Formula	Space group	System	Theory	Remark	Result	lab value
Li₂RuSnO₆	Pnn2	-	GGA-PBEsol	-	near-Fermi-level density of states (DOS, window half-width ≈ 0.4 eV) 0.360 states/eV per atom; spin polarization P close to the Fermi level 47.44 %; VRH shear modulus G 45.97 GPa; modulus of elasticity (Hill average) 119.2 GPa; largest atomic spin magnetic moment 1.027 Bohr magnetons; VRH Poisson's ratio 0.296	-
Ag₃AsSe₄	P-43m	point defect Cl_Se, 1 in 16	GGA-PBEsol	-	near-Fermi-level density of states (DOS, window half-width ≈ 0.4 eV) 0.420 states/eV per atom	-
La₂GaTe	Cmcm	point defect Al_Ga, 1 in 8	r²SCAN	-	near-Fermi-level density of states (DOS, window half-width ≈ 0.4 eV) 0.711 states/eV per atom	-
Hf₃NbMn₈	P3m1	-	r²SCAN	doubtful	near-Fermi-level density of states (DOS, window half-width ≈ 0.4 eV) 0.797 states/eV per atom; spin polarization P close to the Fermi level 0.15 %; largest atomic spin magnetic moment 3.149 Bohr magnetons	-
tetragonal Fe₂B	-	-	HSE	-	near-Fermi-level density of states (DOS, window half-width ≈ 0.4 eV) 0.301 states/eV per atom; spin polarization P close to the Fermi level -19.01 %; largest atomic spin magnetic moment 2.817 Bohr magnetons	ordered moment = 1.9 μB (tetragonal CuAl2-type, for Fe)
Ta2TiCr3P3	Amm2	-	rSCAN	-	near-Fermi-level density of states (DOS, window half-width ≈ 0.4 eV) 0.444 states/eV per atom	-
Y₅Ir₄In	P4/mmm	point defect V_Ir× (13-fold site), 40-atom cell	r2SCAN+SOC	-	near-Fermi-level density of states (DOS, window half-width ≈ 0.4 eV) 0.470 states/eV per atom	-
Sc₄SiAsS₂	P2/m	point defect V_As×, 32-atom cell	TM	-	near-Fermi-level density of states (DOS, window half-width ≈ 0.4 eV) 0.344 states/eV per atom	-